| Formula | Symmetry | Case | measured | Method | Result |
|---|---|---|---|---|---|
| LiNbO3-type LiO₃Ta | - | neutral Li-on-Ta antisite (Li_Ta), 40-atom cell | undoped LiO3Ta (near-stoichiometric ferroelectric LiO3Ta, R3c): optical gap = 4.7 eV (UV-visible-NIR absorption) | DFT (LDA) | calculated largest gap near E_F 3.391 eV; calculated HOMO-LUMO energy gap ΔE_HL 0.000 eV |
| Al₄CoNiRu₂ | Cmmm | - | - | DFT-PBEsol | compression modulus 198 GPa |